Formula & Symmetry & System & Functional & Remark & Result & measured \\
\hline
TaVWN3 & Amm2 & at 6 GPa & PET-OMAD-S (machine-learned potential) & - & cell volume per atom 9.6 A^3/atom & - \\
YZn$_5$ & No. 191 & in the unit cell of YNi$_5$ & LDA (VWN) & - & mean density of states in a window of roughly ±0.2 eV centred on E$_F$ 0.292 states/eV per atom & - \\
GeBi2Te4 & - & sheet & HSEsol & doubtful & VBM depth below vacuum 5.55 eV & - \\
PtCu & Cmmm & - & MEAM (force field) & doubtful: it relaxed to a cell whose proportions differ from the given one's by over 8% & cell volume per atom 13.8 A^3/atom & - \\
VSe$_2$ & - & two-dimensional structure & PBE & - & E$_{vac}$ − E$_F$ 5.01 eV & - \\
YTaO$_4$ & No. 115 & - & LDA & - & heat of formation -3.51 eV atom⁻¹ & YTaO4 (M' monoclinic, P2/c): formation enthalpy = -2067 kJ/mol (powder, 298 K, oxide melt solution calorimetry with literature oxide enthalpies) \\
polar orthorhombic HfO$_2$ & No. 29 & uniaxially strained by -1% along [100] & PET-MAD-S 1.6 (machine-learned potential) & - & cell volume per atom 11.1 A^3/atom & unstrained HfO2 (P21/c): volume = 11.53 Å³/atom (diffraction) \\
Ca$_3$Ag$_3$SbPAs & No. 174 & (0001) biaxial strain, ε = +1% & rSCAN & - & strain energy 1.587 meV per atom; average in-plane stress (tensile positive) 1.100 GPa & - \\
NbRuCoNi & Pmmm & - & PBE & - & heat of formation -0.22 eV atom⁻¹ & - \\
Ir2PtNiSi4 & Pm & -2% biaxial strain in the (100) plane & rSCAN & - & mean density of states in a window of roughly ±0.2 eV centred on E$_F$ 0.239 states/eV per atom & - \\
YSc$_2$Ga$_3$N$_6$ & No. 5 & in the unit cell of YSc$_2$Al$_3$N$_6$ & LDA & - & electron effective mass 0.44 mₑ & - \\
RbLaS₂ & #166 & uniaxial strain ∥ [0001]: +0.8% & PBEsol & - & lowest q = 0 optical phonon frequency ν$_{opt}$ (minus sign if imaginary) 67.38 cm^-1; relative permittivity ε$_r$ (electronic contribution, averaged over directions) 4.813; mean long-wavelength refractive index 2.194; Δn (n$_e$ − n$_o$) -0.270 & - \\
B2 MgAg & No. 221 & (111) biaxial strain, ε = +1.5% & r2SCAN & - & cell volume per atom 18.4 A^3/atom & unstrained MgAg (Pm-3m): volume = 17.64 Å³/atom (diffraction) \\
LiTaO$_3$ & No. 167 & - & PBE+rVV10L & - & cell volume per atom 10.8 A^3/atom & LiTaO3 (R3c): volume = 10.56 Å³/atom (diffraction) \\
MgAg$_2$GeTe$_4$ & No. 82 & -2.4% biaxial strain in (001), no Poisson relaxation & PBEsol & - & computed band gap E$_g$ 0.37 eV & - \\
Ag3Cu2CoSn2 & R3m & - & PBE & - & magnetization M 0.18 μB per atom & - \\
Ba$_2$TiPbO$_6$ & No. 38 & (100) biaxial strain, ε = +2.4% & PBEsol & - & cell volume per atom 14.8 A^3/atom & - \\
Y$_3$CdAlS$_7$ & No. 173 & +1.5% biaxial strain in (0001), no Poisson relaxation & PBEsol & - & strain energy 3.503 meV per atom; average in-plane stress (tensile positive) 1.916 GPa & - \\
Rb$_2$PtF$_6$ & No. 164 & [11$\bar{2}$0]–[1$\bar{1}$00] shear strain: +1.5% & r2SCAN & - & strain energy 0.199 meV per atom; shearing stress 0.263 GPa & - \\
Sr$_2$TiRuO$_6$ & No. 123 & - & LDA & - & cell volume per atom 11.5 A^3/atom & - \\
Cd$_3$Ga$_2$SnO$_8$ & No. 8 & (001) biaxial strain, ε = +1.2% & LDA & - & electron effective mass 0.16 mₑ & - \\
InTe & P-6m2 & - & PET-MAD-S 1.6+D3(BJ) (machine-learned potential) & - & elastic constant C$_{44}$ 9.83 GPa; Poisson's ratio (Voigt–Reuss–Hill average) 0.267 & - \\
PdAu & R-3m & - & BLYP & - & mean density of states in a window of roughly ±0.2 eV centred on E$_F$ 0.673 states/eV per atom; average band velocity magnitude at E$_F$ 4.820 10⁵ m/s & - \\
Hg4Sb & R-3m & - & PBEsol & - & computed band gap E$_g$ 0.00 eV & - \\
ReB & No. 63 & - & r2SCAN & - & mean density of states in a window of roughly ±0.2 eV centred on E$_F$ 0.449 states/eV per atom; average band velocity magnitude at E$_F$ 6.128 10⁵ m/s & - \\
YVCoAg & No. 38 & - & SevenNet-0 (machine-learned potential) & - & lowest q = 0 optical phonon frequency ν$_{opt}$ (minus sign if imaginary) 77.54 cm^-1 & - \\
TiVO$_4$ & No. 119 & (001) biaxial strain, ε = +3.6% & LDA & - & magnetization M 0.13 μB per atom & - \\
HfTiO4 & C2 & +2% biaxial strain in the (001) plane, other dimensions held & PBEsol & - & average nearest-neighbor distance 1.932 Å; minimum first-shell distance around Ti 1.863 Å; first-shell Ti bond distance (max.) 2.173 Å & - \\
CoPtPd$_2$Si$_4$ & No. 6 & uniaxially strained by -0.75% along [001] & WC & - & mean density of states in a window of roughly ±0.2 eV centred on E$_F$ 0.265 states/eV per atom & - \\
ZrSnSe$_3$Te & - & two-dimensional structure & r²SCAN+rVV10+SOC & - & mean density of states in a window of roughly ±0.2 eV centred on E$_F$ 0.167 states/eV per atom & - \\
Cd$_2$ZnF$_6$ & No. 164 & - & WC & doubtful & hole effective mass m$_h$* harmonically averaged over directions 3.688 mₑ & - \\
Ag2CuSn & Pmn21 & +6.75% shear strain between [001] and [100] & PET-OMAD-S (machine-learned potential) & - & strain energy 7.840 meV per atom; shearing stress 2.216 GPa & - \\